Computed values

Q: What does r²SCAN give for the (1 1 0) face of SrB6 [Pm-3m] (14.8 Å thick)?
A: The calculated band gap is 0.00 eV.
Experiment gives bulk SrB6 (cubic hexaboride (CaB6 type), Pm-3m) a band gap of 1.0 eV (20 K, ARPES).